Computed values

crystal  space group  system  experimental value  theory  remark  result
InSe2  C2/m  sheet, 1 layer  -  HSE06+BSE  -  binding energy E$_{b}$ of the lowest-energy direct exciton 0.463 eV; lowest optically allowed excitonic transition energy 1.518 eV
K2NiF4-type Ca$_{2}$SiO$_{4}$(001) surface  -  5.8 Å thick film  -  HSE06+BSE  -  binding energy E$_{b}$ of the lowest-energy direct exciton 1.447 eV; lowest optically allowed excitonic transition energy 2.835 eV
Ca$_{3}$V$_{2}$O$_{8}$  C2/m  -  Ca3V2O8 (R3c): refractive index = 1.89 (single crystal, about 2% Nd)  HSE06+BSE  -  binding energy E$_{b}$ of the lowest-energy direct exciton 1.777 eV; lowest optically allowed excitonic transition energy 3.856 eV; n$_{BSE}$(589 nm) 2.052
WInO$_{4}$  P$\bar{3}$m1  -  -  HSE06+BSE  -  binding energy E$_{b}$ of the lowest-energy direct exciton 1.440 eV; lowest optically allowed excitonic transition energy 4.210 eV; n$_{BSE}$(589 nm) 1.969
Li$_{2}$O  Fm$\bar{3}$m  -  refractive index = 1.644 (at 589 nm, handbook value)  HSE06+BSE  -  binding energy E$_{b}$ of the lowest-energy direct exciton 0.880 eV; n$_{BSE}$(589 nm) 1.755
Li$_{4}$SSe(101) surface  P4/mmm  6.7 Å thick film  -  HSE06+BSE  -  binding energy E$_{b}$ of the lowest-energy direct exciton 1.136 eV; lowest optically allowed excitonic transition energy 2.961 eV
In$_{2}$S$_{3}$  Cm  2D slab, 1-layer-thick film  -  HSE06+BSE  -  binding energy E$_{b}$ of the lowest-energy direct exciton 0.710 eV
LuScS$_{2}$Br$_{2}$  Pmm2  2D slab, 1-layer-thick film  -  HSE06+BSE  doubtful  binding energy E$_{b}$ of the lowest-energy direct exciton 0.904 eV; lowest optically allowed excitonic transition energy 2.482 eV
KCN5O2  Cc  -  -  HSE06+BSE  -  binding energy E$_{b}$ of the lowest-energy direct exciton 3.776 eV; lowest optically allowed excitonic transition energy 2.790 eV
CaMg$_{3}$F$_{8}$  Immm  -  -  HSE06+BSE  doubtful: differences from other cells or methods may come from unequal k-meshes, smearings or other settings  binding energy E$_{b}$ of the lowest-energy direct exciton 1.738 eV; lowest optically allowed excitonic transition energy 7.655 eV
Nb$_{2}$O$_{5}$  C2/m  -  Nb2O5 (B, C2/c): refractive index = 2.64 (at 632.8 nm)  HSE06+BSE  doubtful: a label or description may not fit the structure that was computed  binding energy E$_{b}$ of the lowest-energy direct exciton 0.660 eV; lowest optically allowed excitonic transition energy 3.605 eV; n$_{BSE}$(589 nm) 2.207
ZrTiO$_{4}$  I$\bar{4}$m2  -  ZrTiO4 (Pbcn): refractive index = 2.2 (film, at 500 nm)  HSE06+BSE  -  binding energy E$_{b}$ of the lowest-energy direct exciton 0.616 eV; n$_{BSE}$(589 nm) 2.341